In the lab, undoped CaTa4O11 (P6322) shows a band gap of 4.5 eV (optical transmission). A vanadium-for-Ta substitution (site 2 of 2) in calciotantite (CaTa4O11) (1 in 8) was studied in HSE06 hybrid DFT, where its computed largest energy gap near the Fermi level equals 3.737 eV and its computed HOMO-LUMO gap equals 3.737 eV.
monoclinic NaBiHf2O6 [C2/m, No. 12] was studied in HISS, where its computed largest energy gap near the Fermi level equals 4.754 eV and its computed HOMO-LUMO gap equals 4.754 eV.
rhombohedral AlBN2 [R3m, No. 160] was studied in PBE0@PBE, where its computed largest energy gap near the Fermi level equals 5.162 eV and its computed HOMO-LUMO gap equals 5.162 eV.
A Hg-for-In substitution (next to 4 P) in trigonal In3Ga3P2As4 [P3m1, No. 156] (1 in 9) was studied in HSE06 hybrid DFT, where its computed largest energy gap near the Fermi level equals 0.705 eV and its computed HOMO-LUMO gap equals 0.000 eV.
In the lab, undoped Bi4Si3O12 (I-43d) shows an optical gap of 4.35 eV (single crystal, transmission cut-off wavelength). Nb substituting for Bi in Bi4Si3O12 [I-43d] (1 in 8) was studied in DD-PBE0 (remark: doubtful), where its computed largest energy gap near the Fermi level equals 2.626 eV.
An In-for-Pb substitution in a sheet of PbZnSeTe (1 in 9) was studied in HISS, where its computed largest energy gap near the Fermi level equals 0.897 eV, its computed HOMO-LUMO gap equals 0.852 eV, its total spin moment per cell equals 1 Bohr magnetons and its largest atomic spin magnetic moment equals 0.148 Bohr magnetons.
A Te-for-I substitution (6-fold site) in orthorhombic AgHgSI [Pmma, No. 51] (1 in 8) was studied in HSE06 hybrid DFT, where its computed largest energy gap near the Fermi level equals 1.242 eV, its computed HOMO-LUMO gap equals 0.506 eV, its total spin moment per cell equals 1 Bohr magnetons and its largest atomic spin magnetic moment equals 0.432 Bohr magnetons.
Within HSE06 hybrid DFT, monoclinic Sr3Al2As4 [C2/c, No. 15] is found to have a computed largest energy gap near the Fermi level of 1.801 eV and a computed HOMO-LUMO gap of 1.801 eV.
Measurements on MgZn3O4 (alloy, P63mc) find a band gap of 3.83 eV (film, optical absorption). Within HSE06 hybrid DFT, MgZn3O4 [I4/mmm] is found to have a computed largest energy gap near the Fermi level of 3.157 eV and a computed HOMO-LUMO gap of 3.157 eV.
Within MS-B86bl, NbSi26C27 [F-43m] is found to have a computed largest energy gap near the Fermi level of 1.489 eV and a computed HOMO-LUMO gap of 0.000 eV.
A neutral S vacancy in In4Se3S [Pm] (32-atom cell) was studied in HSE06+D3(BJ), where its computed largest energy gap near the Fermi level equals 1.093 eV and its computed HOMO-LUMO gap equals 1.093 eV.
Within HSE06 hybrid DFT, a neutral H interstitial in Cd2Zn3STe4 [Cm] (40-atom cell) is found to have a computed largest energy gap near the Fermi level of 0.736 eV and a computed HOMO-LUMO gap of 0.000 eV.
Within DFT-LDA, a neutral Cl-on-Br antisite (site 1 of 2) in InClBr2 [C2] (32-atom cell) is found to have a computed largest energy gap near the Fermi level of 2.445 eV and a computed HOMO-LUMO gap of 2.445 eV.
In the lab, ZnTe (P63mc) shows a band gap of 2.3 eV (nanostructure, micro-photoluminescence of single nanowires at room temperature). A Hf-for-Zn substitution in wurtzite ZnTe [P6_3mc, No. 186] (1 in 18) was studied in GW (G₀W₀@r2SCAN), where its computed largest energy gap near the Fermi level equals 1.835 eV and its computed HOMO-LUMO gap equals 0.365 eV.
Experiment gives HfO2 (phase not stated) a band gap of 5.8 eV (approximate value). polar orthorhombic HfO2 [Pca2_1, No. 29] was studied in DD-r2SCANH, where its computed largest energy gap near the Fermi level equals 6.875 eV and its computed HOMO-LUMO gap equals 6.875 eV.
Within SOGGA11, orthorhombic Ba2SiO4 [Pnma, No. 62] is found to have a computed largest energy gap near the Fermi level of 5.116 eV and a computed HOMO-LUMO gap of 5.116 eV.
Within rVV10, WMo3Se5Te3 [Pm] is found to have a computed largest energy gap near the Fermi level of 0.693 eV and a computed HOMO-LUMO gap of 0.693 eV.
Within HSE06 hybrid DFT, a neutral Na vacancy defect in orthorhombic CsNa2H2F [Immm, No. 71] (30-atom cell) is found to have a computed largest energy gap near the Fermi level of 3.370 eV, a computed HOMO-LUMO gap of 0.000 eV, a total spin moment per cell of 1 Bohr magnetons and a largest atomic spin magnetic moment of 0.067 Bohr magnetons.
Within HSE06 hybrid DFT, rhombohedral CsHSe [R3m, No. 160] is found to have a computed largest energy gap near the Fermi level of 3.654 eV and a computed HOMO-LUMO gap of 3.654 eV.
Within DFT-LDA, monoclinic CaO2 [C2/c, No. 15] is found to have a computed largest energy gap near the Fermi level of 2.850 eV and a computed HOMO-LUMO gap of 2.850 eV.
Experimentally, undoped SiO2 (phase not stated) has a band gap of 9.0 eV (indirect). Within DFT (PBEsol), a Be-for-Si substitution (site 1 of 2) in triclinic SiO2 [P-1, No. 2] (1 in 12) is found to have a computed largest energy gap near the Fermi level of 4.849 eV and a computed HOMO-LUMO gap of 0.342 eV.
Within HSE06 hybrid DFT, a neutral Al interstitial in rhombohedral Ga4Al3As7 [R3, No. 146] (42-atom cell) is found to have a computed largest energy gap near the Fermi level of 0.910 eV and a computed HOMO-LUMO gap of 0.000 eV.
rhombohedral In5Ga2P6As [R3m, No. 160] was studied in HSE06 hybrid DFT, where its computed largest energy gap near the Fermi level equals 0.923 eV and its computed HOMO-LUMO gap equals 0.923 eV.
A Ti-for-Hf substitution in a sheet of HfS2 (25% Ti) was studied in sX-LDA, where its computed largest energy gap near the Fermi level equals 1.130 eV and its computed HOMO-LUMO gap equals 1.130 eV.